Computed values

δ2-MoN, (10-10)-oriented surface, film 5.0 angstroms in thickness by DFT-PBE (remark: doubtful: it includes the strain energy of another functional's geometry) → specific surface energy 0.7 J/m^2
monoclinic In2Ga2AlP5 (indium gallium aluminum phosphide) (space group Cm, No. 8), hafnium dopant on an indium site (site 1 of 2), on 1 of 6 sublattice sites by DFT-PBE (remark: doubtful: it includes the strain energy of another functional's geometry) → substitution energy E_sub -0.3 eV
rhombohedral intermetallic NiFe (space group R-3m, No. 166), (10-10)-oriented surface, film 3.6 angstroms in thickness by DFT-PBEsol → average nearest-neighbor distance 2.379 angstrom, z_max − z_min of the slab's atomic positions 2.670 angstrom, minimum atomic pair distance r_min 2.369 angstrom
rhombohedral CGeSi2 (space group R3m, No. 160), neutral silicon-on-germanium antisite defect, 28-atom supercell, referenced to the pure elements by DFT-PBE → formation enthalpy -0.3 eV
WGeSi (space group I4mm) by rev-vdW-DF2 (remark: doubtful: it includes the strain energy of another functional's geometry) → formation energy 0.0 eV atom⁻¹
A15 Nb3Sn (space group Pm-3n, No. 223), neutral tin-on-niobium antisite defect, Sn-rich limit, 32-atom supercell by DFT-PBEsol → formation enthalpy -0.1 eV
monoclinic HfMoO8TiV (space group P2, No. 3) by DFT-PBEsol → net magnetization 0.2 μB per atom
monoclinic ordered CoGe0.5Si0.5 (space group P21, No. 4), antimony dopant on a silicon site (next to 7 Co, 5 Ge and 1 Si), Sb doping level: 12.5% by DFT-r2SCAN → lattice parameter a 4.516 angstrom, b-axis lattice constant 4.521 angstrom, cell length c 9.074 angstrom, ⟨dNN⟩ (dopant site, 13-fold coordination) 2.681 angstrom, relative change in mean atomic volume 2.905 %
cubic ordered Rb0.25Na0.75H (space group Pm-3m, No. 221) by PET-MAD-S 1.6+D3(BJ) (machine-learned potential) → formation energy -0.2 eV atom⁻¹
HfNb2Mo3N6 (space group P-6m2) by PBE+SOC → average DOS within approximately ±0.4 eV of the Fermi level 0.466 states/eV per atom
tetragonal CN2Ti3 (space group I4/mmm, No. 139), (0 0 1)-oriented surface, film 19.1 angstroms in thickness by RPBE → workfunction 2.7 eV
monoclinic ordered GeSe0.5Te0.5 (space group P21/m, No. 11), two-dimensional crystal, 2 layers thick by DFT (LDA) (remark: doubtful: the cells may differ in a second way, such as a distortion that only some of them made, so their differences needn't come from the stated change) → cleavage energy Ecl 0.5 J/m^2
tetragonal MgPbO2 (magnesium lead oxide) (space group P4mm, No. 99), two-dimensional crystal, 4 layers thick by DFT (LDA) → electron affinity χ 2.6 eV
S5TeW3, neutral tungsten vacancy (next to 6 S) in a sheet, 27-atom simulation cell by DFT-PBE → total spin magnetic moment of the cell 0.000 μ_B, maximum local spin moment 0.000 μ_B
B2S2Te (space group I41md), Ge substituting for B, 1 in 12 by DFT-PBE → substitution energy E_sub 1.2 eV
HfZrTiN3 (space group C2), O substituting for N (site 2 of 3), 1 in 15 by vdW-DF-cx (remark: doubtful: it includes the strain energy of another functional's geometry) → substitution energy E_sub -1.3 eV
BiSbSe3, titanium dopant on a bismuth site in a sheet, on 1 of 4 sublattice sites by LAK (remark: doubtful) → electron affinity χ 4.3 eV
4H-SnS2 (space group P63mc), sheet, 2 layers by HSE06+D3(BJ) → ionization potential 7.3 eV [observed: SnS2 (P-3m1): ionisation energy 6.54 eV]
rutile O2V, (0 0 1)-oriented surface, film 5.6 angstroms in thickness by PET-OMat-S (machine-learned potential) → specific surface energy 1.2 J/m^2
monoclinic CN2Ta3 (space group Cm, No. 8), (0 1 0)-oriented surface, film 4.4 angstroms in thickness by DFT-r2SCAN → specific surface energy 3.3 J/m^2
SnGeSi4 (space group P3m1), (11-20) surface, 6.1 Å film, hydrogen-capped by PET-OMat-S (machine-learned potential) → surface energy referenced to the bulk and molecular H2 0.075 J/m^2
trigonal Ta2NbC3 (tantalum niobium carbide) (space group P-3m1, No. 164) by DFT-PBE → lattice parameter a 3.167 angstrom, cell length c 7.764 angstrom, ρ_calc 12.08 g/cm3, average nearest-neighbor distance 2.233 angstrom, minimum atomic pair distance r_min 2.226 angstrom
TiZrO4 (space group I-4m2) by DFT-PBEsol → calculated band gap 2.2 eV [observed: TiZrO4 (alloy, Pbcn): band gap 3.65 eV (diffuse reflectance at room temperature)]
hexagonal TaC (tantalum carbide) (space group P63mc, No. 186) by DFT-PBE → lattice parameter a 3.430 angstrom, cell length c 16.58 angstrom
antifluorite Rb2Te, neutral rubidium vacancy, Te-rich limit, 24-atom supercell by PET-OMat-S (machine-learned potential) → formation enthalpy 0.3 eV
rhombohedral BiLu2P (space group R-3m, No. 166) by DFT-PBEsol → volume per atom 24 A^3/atom
monoclinic Ge6Pb3Si8Sn3 (space group Pm, No. 6) by DFT-PBE → alloy formation enthalpy from the Cm parent compounds Sn3Ge3Si4 and Pb3Ge3Si4 2.422 meV per atom
rhombohedral Bi3AlO6 (bismuth aluminum oxide) (space group R3, No. 146), germanium dopant on a bismuth site (site 3 of 3), on 1 of 9 sublattice sites by HSE06@PBE → calculated widest band gap in the vicinity of the Fermi level 2.173 eV, calculated electronic gap between occupied and empty levels 1.207 eV, total spin magnetic moment of the cell 1 μ_B, maximum local spin moment 0.188 μ_B
CrNbC2 (space group R-3m), neutral C vacancy, 28-atom cell, from the pure elements by PET-OMat-S (machine-learned potential) → formation enthalpy -1.1 eV
wurtzite BP, (10-10)-oriented surface, film 13.8 angstroms in thickness by DFT-PBE → electron affinity χ 4.5 eV
graphite (C) (space group P63/mmc, No. 194), substitutional lithium dopant (site 1 of 2), Li doping level: 3.57% by r2SCAN+rVV10 (remark: doubtful: the cell's symmetry or starting geometry may have kept it from a lower structure) → lattice parameter a 2.502 angstrom, cell length c 6.681 angstrom, ⟨dNN⟩ (dopant site, 3-fold coordination) 1.705 angstrom, relative change in mean atomic volume 3.779 %
WMoSe4 (space group Pmmn), sheet, 5 layers by PBE+D3(BJ) → calculated Eg^dir 1.142 eV [observed: bulk WMoSe4 (alloy, P63/mmc): smallest direct gap 1.56 eV (optical absorption at room temperature)]